Calculated properties

| compound | space group | functional | result | observed |
|---|---|---|---|---|
| Ta$_2$GeB | P6$_3$/mmc | LDA | volume 14 A^3/atom | - |
| Sr$_2$CuAg | P4/mmm | LDA | electronic density of states near the Fermi level (within about 0.2 eV) 0.715 states/eV per atom; Fermi velocity averaged over the Fermi surface 5.017 10⁵ m/s | - |
| InB$_3$Sb$_4$ | Cm | PBEsol | electronic density of states near the Fermi level (within about 0.2 eV) 0.145 states/eV per atom | - |
| low-cristobalite GaPO$_4$ | - | r2SCAN+D3(BJ)-ATM | total (electronic + ionic) dielectric constant 5 | GaPO4 (P3121): static permittivity 6.2 (single crystal, in the basal plane, 293 K, dielectric measurement at 50 kHz) |